Calculated properties

r²SCAN+rVV10 run on MnSnTe2 [R-3m] finished: shear modulus = 26.7 GPa, Young's modulus = 68.0 GPa, Poisson ratio = 0.28, density = 6.34 g/cm³, hydrostatic bulk modulus = 50.3 GPa, universal anisotropy index = 0.86
r²SCAN run on CoPd2Sn6 [#14] finished: net magnetic moment = 0.00 μB per atom
r²SCAN+rVV10 shifted to the HSE06 gap run on C4H8Cl4N3O2P3 [#9] finished: onset of direct absorption at 1 per μm = 6.22 eV, calculated onset above band gap = 0.44 eV, onset of direct absorption at 10 per μm = 7.43 eV, direct absorption at 589 nm = 0.00 per μm, efficiency of an ideal solar cell 0.5 μm thick by direct absorption = 0.0 %
r²SCAN run on Y2Ni3RuAs4 [#115] finished: log moment slope with log volume = 2.42, hydrostatic bulk modulus = 140 GPa
r²SCAN run on Lu5Ge3O [P63/mcm] finished: plasma frequency = 1.96 eV, rms Fermi velocity = 3.21 ×10⁵ m/s, resistivity times mean free path = 43.2 ×10⁻¹⁶ Ω m², lowest plasma frequency = 1.81 eV, highest plasma frequency = 2.24 eV, resistivity times mean free path along best axis = 30.0 ×10⁻¹⁶ Ω m²
r²SCAN run on SrPdGeSi2 [I4mm] finished: electrons per atom (filled shells, Si 3p) = 2.8, band centre from the Fermi level (filled shells, Si 3p) = -3.61 eV
r²SCAN run on MnRh4Zn2Ge [P4/mmm] finished: nearest neighbours (Rh–Ge) = 2.57 Å, nearest neighbours (Rh–Zn) = 2.57 Å, nearest neighbours (Mn–Rh) = 2.63 Å
r²SCAN+U+rVV10 run on CsAgMnCl4 [#11] finished: largest spin moment within a sphere = 4.29 μB
r²SCAN+rVV10 run on RbMnBi [#129] finished: nearest neighbours (Mn–Bi) = 2.88 Å, nearest neighbours (Rb–Bi) = 3.66 Å
r²SCAN run on RbMnRu2O8 [P-1] finished: hole mass (along b) = 0.80 m_e, hole mass (at 5° from the normal to the bc plane) = 7.0 m_e, hole mass (normal to the ab plane) = 26 m_e
r²SCAN run on Sr2AlSi3 [#44] finished: absorption of a small sphere in water (400 to 700 nm) = 18 μm²/μm³, absorption of a small sphere in water (700 to 1350 nm) = 8.1 μm²/μm³
r²SCAN run on K3Zr(SO4)F5·H2O [#14] finished: volume = 14.3 Å³ per atom [measured: volume 14.51 Å³/atom (diffraction)]
r²SCAN run on SrAgAuZn2 [#44] finished: plasma frequency = 5.45 eV, rms Fermi velocity = 8.41 ×10⁵ m/s, resistivity times mean free path = 14.5 ×10⁻¹⁶ Ω m², lowest plasma frequency = 5.03 eV, highest plasma frequency = 5.75 eV, resistivity times mean free path along best axis = 12.4 ×10⁻¹⁶ Ω m²
r²SCAN + SOC run on La2Fe2In [#127] finished: magnetic anisotropy constant = 0.91 MJ/m³, magnetic anisotropy energy = 0.34 meV per magnetic atom, magnetic anisotropy field = 5.9 T, magnetic hardness parameter = 2.77, bound on the energy product = 30 kJ/m³, spin magnetisation = 0.39 T
r²SCAN run on CaCo4P2 [P42/mnm] finished: width of hyperbolic range = 0.00 eV, mean interband ε2 from 800 to 2500 nm = 39
r²SCAN run on La2MgTiO6 [#14] finished: bulk modulus = 158 GPa